In experiments on LuMn2Ge2 (I4/mmm), the ordered moment is 2.32 μB (polycrystal, for Mn, 2 K, neutron powder diffraction). Calculations on LuMn2Ge2 (space group I4/mmm) with SCAN+rVV10 yield a density of states within about 0.2 eV of the Fermi level of 0.566 states/eV per atom, a spin polarisation near the Fermi level of -41.20 % and a largest spin moment on one atom of 3.604 μB.

With r2SCAN+D3(BJ), we obtain for C7H9NO2S (space group P1) (remark: doubtful: the cell isn't fully relaxed) a hole mass (harmonic mean over directions) of 4.067 m_e.

With GFN1-xTB (tight binding), we obtain for Ag4Cl2IBr (space group Aem2) a volume of 30.7 Å³ per atom.

Calculations on Ga3BP4 (space group I-42m) (at 12 GPa) with r2SCAN meta-GGA yield an electron effective mass of 0.32 electron masses.

Calculations on ordered Mg0.5Cd0.25Zn0.25S (space group P3m1) (+2.4% biaxial strain in the (0001) plane) with r2SCAN meta-GGA yield a hole mass (harmonic mean over directions) of 0.742 m_e, an energy relative to the unstrained cell of 8.545 meV/atom and a mean in-plane stress, positive in tension of 2.546 GPa.

Calculations on ordered Hf1.5Zr1.5N (space group R32) with N12 yield a volume of 17.2 Å³ per atom.

Calculations on Cd2Cu2PAs (space group P-6m2) (on the lattice of Ca2Cu2PAs) with DFT-LDA yield a density of states within about 0.2 eV of the Fermi level of 0.298 states/eV per atom.

With GGA-PBEsol, we obtain for Co3Zn (space group Imm2) (on the lattice of Rh3Zn) a magnetic moment of 1.23 μB per atom.

Calculations on HfCo2NiSi5 (space group P3m1) with r2SCAN+rVV10 yield a density of states within about 0.2 eV of the Fermi level of 0.353 states/eV per atom.

Calculations on HgCdZn2TeSe3 (space group Pm) with HSE06 hybrid DFT yield a computed band gap of 0.70 eV.

Calculations on NdOI (space group P4/nmm) (on the lattice of NdOAt) with rVV10+SOC yield a magnetic moment of 0.99 μB per atom.

Calculations on LiSb3O4Br2 (space group Amm2) with SevenNet-l3i5+D3(BJ) (machine-learned potential) (remark: without LO-TO splitting) yield a highest zone-center phonon of 529 cm⁻¹.